2-MnP4 (P-1) by PBE → formation enthalpy -0.39 eV/atom
delta3-MoN by r2SCAN+rVV10 → formation enthalpy -0.59 eV/atom [expt.: MoN (phase not stated): formation enthalpy -17 kcal/mol]
ZrPt (Cmcm) by BEEF-vdW, with its ensemble's spread → formation enthalpy -1.05 eV/atom [expt.: formation enthalpy -190 kJ/mol]
Bi$_{2}$Ge$_{3}$O$_{9}$ (P6$_{3}$/m) by revPBE+D3 → formation enthalpy -1.47 eV/atom
IrBaO$_{3}$ (Pm$\bar{3}$m) by vdW-DF3-opt2 → formation enthalpy -1.72 eV/atom
orthorhombic As$_{2}$O$_{5}$ by HSE06 → formation enthalpy -1.14 eV/atom [expt.: formation enthalpy -914.6 kJ/mol (298 K)]
γ-Si3N4 (Fd-3m) by MS2 → formation enthalpy -1.02 eV/atom [expt.: formation enthalpy -776 kJ/mol (powder, oxide melt drop solution calorimetry)]
Fe$_{4}$PrP$_{12}$ (Im$\bar{3}$) by r2SCAN → formation enthalpy -0.54 eV/atom
L12 FePt3 (Pm-3m) by RPBE → formation enthalpy -0.24 eV/atom [expt.: formation enthalpy -82.6 kJ/mol (give or take 0.024)]
tetragonal AuCsCl$_{3}$ perovskite by PBE → formation enthalpy -1.10 eV/atom
TaPt3 (P21/m) by vdW-DF2 → formation enthalpy -0.65 eV/atom
AlH$_{3}$ (R$\bar{3}$c) by SCAN → formation enthalpy -0.09 eV/atom [expt.: formation enthalpy -11.4 kJ/mol (by calorimetry)]
LaVI5O16 (P21/c) by r2SCAN+rVV10, corrected for spin-orbit coupling → formation enthalpy -1.08 eV/atom
Pb$_{3}$Y$_{5}$ (P6$_{3}$/mcm) by PBE+D3 → formation enthalpy -0.63 eV/atom [expt.: formation enthalpy -519 kJ/mol (give or take 0.037, by direct synthesis calorimetry)]
CdEr$_{2}$S$_{4}$ spinel by PBE → formation enthalpy -1.69 eV/atom
CoZr$_{2}$ (I4/mcm) by PBE → formation enthalpy -0.27 eV/atom [expt.: formation enthalpy -79.3 kJ/mol, or -0.274 eV per atom (by direct synthesis calorimetry)]
BaFe12O19 (P63/mmc) by PBE+U → formation enthalpy -1.76 eV/atom
YNaTe$_{4}$O$_{10}$ (P4$_{2}$/nbc) by r2SCAN+D3 → formation enthalpy -1.72 eV/atom
B2 ScAl (Pm-3m) by PBE → formation enthalpy -0.45 eV/atom
L12 Ni$_{3}$Fe by HSE06 → formation enthalpy -0.24 eV/atom
KGaSnSe4 (I222) by r2SCAN → formation enthalpy -0.84 eV/atom
NbSbO$_{4}$ (Pna2$_{1}$) by HSEsol → formation enthalpy -2.22 eV/atom
Bi$_{3}$O$_{4}$Cl (C2/c) by rVV10 → formation enthalpy -1.42 eV/atom
AlB2-type ZrB$_{2}$ by revPBE+D3 → formation enthalpy -1.15 eV/atom [expt.: formation enthalpy -323 kJ/mol (298 K, oxygen bomb calorimetry)]